DFT results

| crystal | symmetry | case | measured | functional | remark | highest-frequency Γ mode without LO–TO splitting [cm-1] |
|---|---|---|---|---|---|---|
| CoMnRhSi | F-43m | - | - | HISS | without LO-TO splitting | 288 |
| ordered Zn0.25Cd0.75Te | R3m | - | - | LDA | without LO-TO splitting | 191 |
| LaAg5 | F-43m | - | - | PBEsol | without LO-TO splitting | 242 |
| Ni2AuAg | Fm-3m | on the lattice of Ni2AuSn | - | PBEsol | without LO-TO splitting | 195 |
| Ir2RhV | P4/mmm | under biaxial strain of +2% in the (110) plane | - | r2SCAN | without LO-TO splitting | 203 |
| strontium dioxide | Cmcm | - | SrO2 (I4/mmm): highest zone-centre phonon = 865 cm⁻¹ (powder, Raman) | HSE06 | without LO-TO splitting | 942 |
| BaCuSn3 | I4mm | under biaxial strain of +0.5% in the (100) plane | - | PBEsol | without LO-TO splitting | 175 |
| Nb5VMo2 | C2 | -3% uniaxial strain along [100] | - | r2SCAN | without LO-TO splitting | 251 |
| ordered HgS0.6Te0.4 | Imm2 | - | - | PET-OMat-S (machine-learned potential) | without LO-TO splitting | 246 |
| Al2GeSe | I-42d | (001) in-plane biaxial strain of +3%, no out-of-plane cell relaxation | - | r2SCAN | without LO-TO splitting | 371 |
| VAl3 | Pm-3m | at 12 GPa | - | MACE-MPA-0 (machine-learned potential) | without LO-TO splitting | 390 |
| ruthenium monoboride | P-6m2 | under biaxial strain of +2% in the (10-10) plane | - | r2SCAN | without LO-TO splitting | 516 |
| Co3Ge2Sn | P6/mmm | - | - | MACE-MPA-0 (machine-learned potential) | without LO-TO splitting | 278 |
| B3P2Sb | P3m1 | - | - | PET-OMAD-S (machine-learned potential) | without LO-TO splitting | 784 |
| 3R-niobium(IV) sulfide | - | shear strain of +1.5% between the [11-20] and [1-100] directions | unstrained NbS2 (3-layer polytype, R3m): highest zone-centre phonon = 450 cm⁻¹ (Raman spectroscopy) | r²SCAN+D3(BJ) | without LO-TO splitting | 392 |
| RbBiOTe | R3m | - | - | MACE-MPA-0 (machine-learned potential) | without LO-TO splitting | 249 |
| CuNi2PdSc4 | R-3m | shear strain of +4.5% between the [0001] and [1-100] directions | - | PET-OMAD-S (machine-learned potential) | without LO-TO splitting | 271 |
| NO2ScZn2 | Cmc21 | - | - | HSE06 | without LO-TO splitting | 620 |
| NiAs-type AuSn | - | uniaxial [1-100] strain of +2% | - | SevenNet-l3i5 (machine-learned potential) | without LO-TO splitting | 109 |
| Ni2TeY2 | P-6m2 | - | - | PBEsol | without LO-TO splitting | 260 |
| LaRhTe | F-43m | - | - | vdW-DF3-opt1 | without LO-TO splitting | 155 |
| Ca2CdSe3 | Immm | - | - | r²SCAN+D3(BJ)-ATM | without LO-TO splitting | 286 |
| LaLuO6Sc2 | P3m1 | fixed LaY2LuO6 cell | - | r2SCAN | without LO-TO splitting | 663 |
| Br6ThZn | C2/m | - | - | PET-MAD-S 1.6+D3(BJ) (machine-learned potential) | without LO-TO splitting | 203 |